C4H17N8O4PS2 (P-1): calculated and measured properties

### Volume
| source | value | notes |
|---|---|---|
| r²SCAN+rVV10 | 9.16 Å³/atom | calculated |
| measured | 9.70 Å³/atom | 295 K, diffraction |